Computed values

- BaMn₂PAs (I4mm, no. 107): MACE-MPA-0 (machine-learned potential) cell volume per atom 19.5 Å³ per atom
- MgPt₂Al (P4/mmm, no. 123), uniaxial strain ε = +0.5% along [001]: DFT-LDA DOS near E_F (about ±0.2 eV) 0.293 states/eV per atom, mean carrier speed at the Fermi energy 7.182 10⁵ m/s, strain-induced change in total energy 0.051 meV atom⁻¹, σ_uniaxial (tensile > 0) 0.636 GPa
- NbCo4Pt (F-43m): PBEsol+SOC DOS near E_F (about ±0.2 eV) 1.702 states/eV per atom, maximum spin magnetic moment on a single atom 1.168 μ_B, largest absolute orbital contribution to an atom's magnetic moment 0.087 μ_B
- Co₂AuCu₂In (P3m1, no. 156), P = 16 GPa: DFT (PBEsol) ΔV/V_0 -7.782 %
- IrBr2I2 (Cmmm): HSE06+D3(BJ) theoretical band-gap energy 0.00 eV
- TiV₂TaC₄ (P2/m, no. 10): DFT (PBEsol) cell volume per atom 9.6 Å³ per atom
- CdSnAsP (Ama2, no. 40), C2-ordered, unlike-pair fraction 58%: DFT (PBEsol) energy relative to the I212121 ordering 2.458 meV atom⁻¹
- C₃H₇NO₂S (cysteine) (P2₁2₁2₁, no. 19): r2SCAN+D3(BJ)-ATM cell volume per atom 9.3 Å³ per atom [observed: volume 9.40 Å³/atom (30 K, diffraction)]
- CsFeF₆ (R-3m, no. 166): r2SCAN+SOC magnetization M 0.37 μ_B/atom
- NbIrSi (Pnma, no. 62): DFT (PBEsol) B_0 264 GPa
- C₂H₉N₄O₄Sb (Cc, no. 9): r2SCAN+D3(BJ) cell volume per atom 9.5 Å³ per atom
- 3C-carborundum (F-43m, no. 216): r2SCAN meta-GGA E − E(P63mc) 0.15 meV atom⁻¹
- HfTi₇N₈O₄ (Imm2, no. 44): DFT (PBEsol) formation energy from the elements -2.05 eV atom⁻¹
- TiMnCo₂ (P4/mmm, no. 123): RPA@PBEsol (remark: doubtful: it includes the strain energy of another functional's geometry) formation energy from the elements -0.25 eV atom⁻¹
- Al₄As₃Sb (I2₁2₁2₁, no. 24): vdW-DF3-opt2 formation energy from the elements -0.41 eV atom⁻¹
- CaTiN₂ (P3m1, no. 156): TASK hole eff. mass (directional harmonic avg.) 0.708 mₑ
- TiV3Si2C6 (P3m1): MACE-MPA-0 (machine-learned potential) B_0 164 GPa
- Fe4Co4PtNi (Amm2), -4.5% uniaxial strain along [001]: mBEEF magnetization M 1.94 μ_B/atom
- TiVCr2N4 (P2/m): DFT (PBEsol) (remark: doubtful: it relaxed to a cell whose proportions differ from the given one's by over 8%) magnetization M 0.49 μ_B/atom
- Cs₂Hg₂Br₂I₃Cl (Pm, no. 6), uniaxial strain ε = +0.8% along [001]: GW (G0W0 from HSE06) theoretical minimum direct band gap 4.415 eV
- Pd₆NiAu (P4/mmm, no. 123), antiferromagnetic order between adjacent (100) planes: DFT (PBEsol) cell volume per atom 14.4 Å³ per atom
- Mg₂AlBiO₆ (R3, no. 146), (0001) biaxial strain, ε = +1.6%: HSE06 hybrid DFT conduction-band effective mass 0.42 mₑ
- Mg₂In₂Se₃Te₂ (P-3m1, no. 164), keeping the Mg₂In₂S₃Te₂ lattice: BEEF-vdW conduction-band effective mass 0.28 mₑ
- W₂CoPd₂Si₄ (P3m1, no. 156): SOGGA11 cell volume per atom 15.6 Å³ per atom
- defect chalcopyrite HgIn₂Te₄: PBEsol+D3 hole eff. mass (directional harmonic avg.) 0.110 mₑ
- Mo₂SSeTe₂ (R3m, no. 160): r2SCAN meta-GGA (remark: doubtful: it includes the strain energy of another functional's geometry) formation energy from the elements -0.54 eV atom⁻¹
- Y₃TaO₇ (Cmcm, no. 63): HSE06 hybrid DFT theoretical band-gap energy 5.13 eV
- rutile-type tantalum(IV) oxide, (110) biaxial strain, ε = -3.6%: TPSS DOS near E_F (about ±0.2 eV) 0.327 states/eV per atom
- MoRh₄ (I4/mmm, no. 139): PET-MAD-S 1.6 (machine-learned potential) (remark: without LO-TO splitting) highest phonon wavenumber at q = 0 (without LO–TO splitting) 228 1/cm
- Pb2Cd2SSe3 (Cm): WC (remark: doubtful) conduction-band effective mass 0.20 mₑ
- HfVSn₂S₈ (P3m1, no. 156), (0001) biaxial strain, ε_∥ = +1%, ε_⊥ = 0: r2SCAN+D3(BJ) DOS near E_F (about ±0.4 eV) 0.231 states/eV per atom, spin polarization ratio near the Fermi energy 87.40 %, maximum spin magnetic moment on a single atom 1.378 μ_B, strain-induced change in total energy 1.755 meV atom⁻¹, mean in-plane normal stress in the tension-positive convention 1.416 GPa
- NiCdF₆ (R-3, no. 148), uniaxial strain ε = +2% along [0001]: DFT (PBEsol) hole eff. mass (directional harmonic avg.) 4.147 mₑ, strain-induced change in total energy 0.699 meV atom⁻¹, σ_uniaxial (tensile > 0) 0.980 GPa